Q: What does PET-MAD-S 1.6+D3(BJ) (machine-learned potential) give for InS in C2/m?
A: The volume is 23 Å³/atom.
As measured, InS (Pnnm) has a volume of 23.29 Å³/atom (diffraction).

Task: estimate the DFT (r2SCAN) result for ordered ZnSe0.5Te0.5 in No. 156 (-3.6% uniaxial strain along [0001]).
Answer: hole mass (harmonic mean over directions) 0.321 m_e, energy relative to the unstrained cell 10.48 meV/atom and uniaxial stress, positive in tension -3.607 GPa

Q: What does DFT (PBE) give for MnVB4 in No. 47 (+1.2% biaxial strain in the (100) plane)?
A: The net magnetic moment is 0.3 μB/atom.

Task: estimate the DFT (PBE) result for Ru3Co5 in No. 187.
Answer: volume 12 Å³/atom

Task: estimate the DFT (PBE) result for SnAl in No. 166.
Answer: volume 23 Å³/atom

Q: What does DFT (r2SCAN) give for VTaN2 in No. 8?
A: The calculated band gap is 0.0 eV.

Q: What does DFT (PBEsol) give for TeSe5 in No. 5 (+0.5% biaxial strain in the (010) plane)?
A: The lattice constant a is 12.70 Å, the lattice constant b is 4.049 Å, the lattice constant c is 7.147 Å, the density is 5.671 g/cm³, the mean distance to the nearest neighbour is 2.488 Å and the shortest distance from Se to its first shell of neighbours is 2.439 Å.

Q: What does DFT (PBE) give for bismuth disulfide in No. 12?
A: The mean electron effective mass is 0.35 m_e.

Q: What does DFT (PBE) give for CoRuSi2 in No. 123?
A: The lattice constant a is 2.903 Å, the lattice constant c is 5.570 Å, the density is 7.647 g/cm³ and the mean distance to the nearest neighbour is 2.456 Å.

Q: What does DFT-LDA give for γ-triphosphorus pentanitride (-3.6% biaxial strain in the (001) plane, other dimensions held)?
A: The mean distance to the nearest neighbour is 1.648 Å, the shortest distance from N to its first shell of neighbours is 1.561 Å and the longest distance from N to its first shell of neighbours is 1.701 Å.

Q: What does BLYP give for MnFe3 in No. 221 (remark: doubtful: it includes the strain energy of another functional's geometry)?
A: The formation energy is 0.3 eV/atom.

Q: What does PET-OMat-S+D3(BJ) (machine-learned potential) give for NaGe3P3 in No. 26 (-3% biaxial strain in the (001) plane, other dimensions held)?
A: The energy relative to the unstrained cell is 12.63 meV/atom and the mean in-plane stress, positive in tension is -3.326 GPa.

Task: estimate the DFT (PBEsol) result for CdCoO2 in P-4m2 (-1% uniaxial strain along [110]).
Answer: largest spin moment on one atom 2.305 μB, energy relative to the unstrained cell 0.111 meV/atom and uniaxial stress, positive in tension -0.229 GPa

Task: estimate the PBE+D3(BJ) result for rhombohedral antimony triiodide in No. 148 (+2% biaxial strain in the (0001) plane).
Answer: strain normal to the (0001) plane -1.239 %

Q: What does GFN1-xTB (tight binding) give for ordered GaAs0.75Sb0.25 in No. 25?
A: The volume is 25 Å³/atom.

Q: What does PBE+D3 give for ordered Sn0.125Si0.875C in No. 156 (-2% uniaxial strain along [0001])?
A: The energy relative to the unstrained cell is 7.129 meV/atom and the uniaxial stress, positive in tension is -10.37 GPa.

Task: estimate the PET-MAD-S 1.6 (machine-learned potential) result for MgCd2Zn5Te8 in P3m1.
Answer: volume 31 Å³/atom

Q: What does SevenNet-0 (machine-learned potential) give for Ba2BiSbO6 in Fm-3m?
A: The volume is 16 Å³/atom.
Measurements on Ba2BiSbO6 (Fm-3m) find a volume of 15.79 Å³/atom (diffraction).

Task: estimate the DFT (PBEsol) result for W3MoSe8 in P-6m2 (+1% biaxial strain in the (0001) plane, other dimensions held).
Answer: hole mass (harmonic mean over directions) 0.825 m_e

Q: What does DFT (PBE) give for molybdenum mononitride in No. 194 (+3% shear strain between [11-20] and [1-100])?
A: The density of states within about 0.2 eV of the Fermi level is 0.397 states/eV per atom, the energy relative to the unstrained cell is 5.900 meV/atom and the shear stress is 6.019 GPa.

Task: estimate the SCAN result for Al8Mn4Lu in No. 139 (+3.6% shear strain between [110] and [001]).
Answer: calculated band gap 0.0 eV

Q: What does Tersoff (force field) give for zinc-blende Si0.5Ge0.5 (+0.8% biaxial strain in the (110) plane)?
A: The energy relative to the unstrained cell is 1.597 meV/atom and the mean in-plane stress, positive in tension is 1.485 GPa.

Task: estimate the GW (G₀W₀@PBE) result for zinc-blende tin carbide.
Answer: calculated smallest direct gap 1.052 eV

Task: estimate the DFT (PBE) result for YH3O3 in P63/m (on the lattice of PrH3O3).
Answer: mean distance to the nearest neighbour 1.192 Å and mean distance from the Y site to its 15 nearest neighbours 2.647 Å